LDA predicts that CsH in R3m has a volume per atom of 28.2 Å^3/atom. In the lab, CsH (Fm-3m) shows a volume of 32.40 Å³/atom (diffraction).
PBEsol gives yttrium tantalum boride (YTaB4) in P6/mmm, hexagonal a bulk modulus B of 237 GPa.
optB88-vdW predicts that InGa4P5 in R3m (+2% uniaxial strain along [0001]) has a calculated band-gap energy of 0.84 eV.
LDA gives Cu2ZnCl4 in P-42m a θD from elastic constants of 203.6 K.